At the GGA-PBEsol level, Au6CdAg (space group Cmmm) (remark: without LO-TO splitting) shows a maximum zone-center phonon frequency (no LO-TO splitting) of 160 1/cm.
At the r2SCAN+SOC level, Sc4Cu3 (space group R-3m, #166) shows a volume per atom of 18.7 Å3/atom.
At the AM05 level, La2Ni2AlSi (space group P4mm) shows a density of states within about 0.2 eV of the Fermi energy of 0.638 states/eV per atom.
At the HSE level, BaRu2AsP (space group I4mm, #107) shows a lowest optical phonon frequency at Γ (imaginary shown as negative) of 76.75 1/cm.
At the r²SCAN level, CsRbAuAs (space group Ama2, #40) shows a harmonic average of the effective mass of holes over crystal directions of 1.561 m₀ and a highest zone-center phonon frequency of the computed cell of 201.9 1/cm.
At the HSE level, Nb3Ag2 (space group I4/mmm, #139) (remark: without LO-TO splitting) shows a maximum zone-center phonon frequency (no LO-TO splitting) of 255 1/cm.
At the r2SCAN+D4 level, Ba2ZnH6 (space group P-3m1, #164) (-1.2% biaxial strain in the (0001) plane) shows a volume per atom of 12.9 Å3/atom.
At the HSE level, Ca3La3AlGa2Si3 (space group C2, #5) shows an enthalpy of formation of -0.64 eV/atom.
At the GGA-PBEsol level, MnAl2Pd9 (space group P-3m1) shows an enthalpy of formation of -0.48 eV/atom.
At the GGA-PBEsol level, Ni2Ir (space group P-6m2, #187) shows a net magnetization of 0.27 μB/atom.
At the r²SCAN level, In3Ga2Al2P7 (space group R3m) shows an enthalpy of formation of -0.49 eV/atom.
According to sX-LDA, Mg2CdZnO4 (space group P-4m2, #115) (+1% biaxial strain in the (001) plane) has a theoretical smallest valence-to-conduction band gap at the same k-point of 2.783 eV.
According to optPBE-vdW, ScZr2Al (space group P4/mmm, #123) has a density of states within about 0.2 eV of the Fermi energy of 1.007 states/eV per atom.
According to HSE, Na2Rh (space group Fm-3m, #225) (remark: doubtful: the run may have ended in a false, metastable or unconverged electronic or spin state) has a density of states within about 0.2 eV of the Fermi energy of 1.030 states/eV per atom, an electron spin polarization in an energy window around E_F of -85.74 %, an elastic stiffness constant C11 of 54.16 GPa, an elastic stiffness constant C12 of -2.42 GPa, an elastic stiffness constant C44 of -0.24 GPa and a largest single-site spin moment (m_max) of 1.333 μ_B.
According to PBEsol0+SOC, Mg4HgTe5 (space group R3m, #160) has a volume per atom of 33.1 Å3/atom.
According to MVS, PbTiO3 (space group P2_1/m, #11) has a theoretical bandgap of 3.10 eV.
According to r²SCAN, YNiCuSi2 (space group I-4m2, #119) has a ρ_calc of 5.858 g/cm3, a mean nearest-neighbour distance of 2.471 Å, a unit cell dimension a of 3.958 Å, a cell length c of 9.676 Å and an average distance from the Y site to its 16 nearest neighbors of 3.084 Å.
According to PET-OMat-S (machine-learned potential), W3Rh (space group Immm, #71) has a B_0 of 271 GPa.
According to PET-OMAD-S (machine-learned potential), Ba2SrZn (space group P4mm) has a B_0 of 13 GPa.
At the PBEsol+SOC level, CrAg3S4 (space group P-43m) (on the lattice of CrAg3Se4) shows a net magnetization of 0.14 μB/atom.
According to GGA-PBEsol, YScIn2N4 (space group C2/m, #12) (+2.4% biaxial strain in the (001) plane) has a lowest optical phonon frequency at Γ (imaginary shown as negative) of 94.12 1/cm, a direction-averaged optical dielectric constant of 9.251 and a direction-averaged n(0) of 3.042.
According to r²SCAN, zircon-type YVO4 (at 1.5 GPa) has a unit cell dimension a of 7.101 Å, a cell length c of 6.282 Å, a ρ_calc of 4.274 g/cm3, a mean nearest-neighbour distance of 1.805 Å, a shortest V–neighbor distance in the first coordination shell of 1.709 Å and a longest V–neighbour distance in the first coordination sphere of 1.709 Å. In the lab, YVO4 (zircon, I41/amd) at ambient pressure shows a = 7.12, c = 6.29 Å and a density of 4.23 g/cm³ (single crystal).
At the MACE-MPA-0+D3(BJ) (machine-learned potential) level, MgTe (space group R-3m, #166) (+1% biaxial strain in the (0001) plane) shows a volume per atom of 32.4 Å3/atom. Measurements on unstrained MgTe (P63mc) find a volume of 33.00 Å³/atom (diffraction).
At the r2SCAN+rVV10 level, SrY2O4 (space group Cmcm, #63) (on the lattice of SrSc2O4) shows a theoretical smallest valence-to-conduction band gap at the same k-point of 3.540 eV. In experiments on unstrained SrY2O4 (Pnma), the band gap is 6.1 eV (vacuum-ultraviolet reflectance).
According to HISS, Pb4SeTe3 (space group Cmmm, #65) has a theoretical bandgap of 0.83 eV.
According to DFT-LDA, Mg2Zn3S2Te3 (space group Imm2) has a conduction-band effective mass of 0.13 m₀.
At the GGA-PBEsol level, MoNbRuCu (space group P2/m, #10) (remark: without LO-TO splitting) shows a maximum zone-center phonon frequency (no LO-TO splitting) of 250 1/cm.
According to SCAN, SrCaAsBr (space group R3m) (remark: doubtful: it includes the strain energy of another functional's geometry) has an enthalpy of formation of -1.83 eV/atom.
At the PET-MAD-S 1.6 (machine-learned potential) level, PbNb2O6 (space group C2/m) shows a B_0 of 87 GPa.
According to RS-DDH, Y2ScInN4 (space group Cmmm, #65) has a theoretical smallest valence-to-conduction band gap at the same k-point of 1.608 eV.
According to r2SCAN+rVV10, TaSn3S5TeSe2 (space group Pm, #6) has an average distance d_avg from Se to the 3 nearest atoms of 2.688 Å and an average distance d_avg from Te to the 3 nearest atoms of 2.893 Å.
At the HSE level, ScRu3B2 (space group P6/mmm, #191) shows an elastic stiffness constant C33 of 474.4 GPa, an elastic stiffness constant C44 of 131.5 GPa, a Hill-averaged Poisson ratio of 0.322, a polycrystalline P-wave velocity of 6.916 km s⁻¹, a polycrystalline transverse sound velocity of 3.541 km s⁻¹ and a θ_D^el of 510.5 K.